DFT results

We ran WC on wolframite-type MgMoO4 [P2/c] (-3.6% biaxial strain in the (001) plane, other dimensions held) and found that its calculated band gap is 2.51 eV. In the lab, unstrained MgMoO4 (C2/m) shows a band gap of 4.97 eV (single crystal, optical absorption edge).

When AgBi3Se6 [P-1] is calculated with DFT (r2SCAN), the calculated band gap is 0.00 eV.

We ran DFT (PBEsol) on cubic Ca3CdF8 [Pm-3m] and found that its calculated band gap is 4.99 eV.

When monoclinic Ga2Al4PNAs4 [Cm] (sheared by +3% between the [001] and [010] axes) is calculated with mBJ, the calculated band gap is 1.09 eV.

When monoclinic LaYLuF3Br6 [Cm] is calculated with rVV10, the calculated band gap is 3.39 eV.

We ran hybrid DFT (HSE06) on orthorhombic ScSn2TaO6 [Amm2] and found that its calculated band gap is 3.23 eV.

When AlPt2Ga [I4/mmm] is calculated with hybrid DFT (HSE06), the calculated band gap is 0.00 eV.

We ran HSEsol on orthorhombic calcium dioxide [Cmcm] (+3% isotropic strain within the (001) plane) and found that its calculated band gap is 4.26 eV.

We ran DD-r2SCANH on rhombohedral K3TaSeTe3 [R3m] (uniaxial [1-100] strain of +2.4%) and found that its calculated band gap is 2.75 eV.

We ran hybrid DFT (HSE06) on Sn2PbSi [R3m] and found that its calculated band gap is 0.00 eV.

When tetragonal In7PSb6 [I-4m2] is calculated with DFT (LDA), the calculated band gap is 0.00 eV.

When 2H-WTe2 [P63/mmc] (+0.8% uniaxial strain along [0001]) is calculated with vdW-DF-cx, the calculated band gap is 0.74 eV. In the lab, WTe2 (1T' monolayer, Pmn21) shows a band gap of 0.06 eV (monolayer, film, doped, ARPES).

When rhombohedral LaYS2 [R-3m] is calculated with PBEsol+SOC, the calculated band gap is 0.00 eV.

We ran HISS+SOC on orthorhombic LaPdHgGa2 [F222] and found that its calculated band gap is 0.00 eV.

We ran DFT (PBEsol) on NbAu4 [I4/m] (-2.4% uniaxial strain along [001]) and found that its calculated band gap is 0.00 eV.

When hexagonal Ni6InSn [P-6m2] is calculated with DFT (r2SCAN), the calculated band gap is 0.00 eV.

We ran DFT (r2SCAN) on AgAlSTe [Cc] and found that its calculated band gap is 1.94 eV.

When tetragonal Ba3CaH4N4 [I4mm] is calculated with PBE0, the calculated band gap is 3.33 eV.

We ran r2SCAN+rVV10 on cubic NiCu7 [Fm-3m] (at the lattice parameters of PdCu7) and found that its calculated band gap is 0.00 eV.

We ran GW (G₀W₀@r2SCAN) on hexagonal copper cyanide [P6mm] and found that its calculated band gap is 1.75 eV.

When orthorhombic ordered In0.25Ga0.75Sb [Amm2] is calculated with hybrid DFT (HSE06), the calculated band gap is 0.36 eV. Experimentally, In0.25Ga0.75Sb (alloy, F-43m) has a band gap of 0.5 eV (polycrystal, 300 K, electrical and optical).

When CaNi2PtAl2 [Cmmm] is calculated with DFT (LDA), the calculated band gap is 0.00 eV.

We ran r2SCAN+rVV10 on β-plumbous oxide (-1% isotropic strain within the (100) plane) and found that its calculated band gap is 2.41 eV. As measured, unstrained PbO (β-PbO massicot, orthorhombic, Pbcm) has a band gap of 2.7 eV.

When monoclinic Sr3Al2P4 [C2/c] is calculated with HISS, the calculated band gap is 2.25 eV.

We ran GFN1-xTB (tight binding) on rhombohedral B4P2AsSb [R3m] and found that its calculated band gap is 0.98 eV.

When trigonal SnPt2Se6 [P-3m1] is calculated with HSE06+D3(BJ), the calculated band gap is 0.00 eV.

When Zr3MoN4 [Pmm2] is calculated with DFT (r2SCAN), the calculated band gap is 0.00 eV.

We ran hybrid DFT (HSE06) on cubic Nb2RuCu [Fm-3m] and found that its calculated band gap is 0.00 eV.

We ran DFT (PBEsol) on α-hafnium metal (+1% biaxial strain in (10-10), no Poisson relaxation) and found that its calculated band gap is 0.00 eV. In experiments on unstrained Hf (hcp, P63/mmc), the band gap is 0 eV (a metal, no gap).

We ran hybrid DFT (HSE06) on cubic ordered Mg0.25Zn0.75S [P-43m] (-3% isotropic strain within the (001) plane) and found that its calculated band gap is 3.60 eV. Measurements on Mg0.25Zn0.75S (alloy, P63mc) find a band gap of 3.95 eV (film, 300 K, optical transmission).

When orthorhombic V2CuS4 [Imm2] (under 10 GPa) is calculated with hybrid DFT (HSE06), the calculated band gap is 0.00 eV. In experiments on V2CuS4 (spinel, Fd-3m) at ambient pressure, the band gap is 0 eV (a metal, no gap).

We ran DFT (LDA) on hexagonal PbAt2 [P63mc] (uniaxial [11-20] strain of +1.2%) and found that its calculated band gap is 1.26 eV.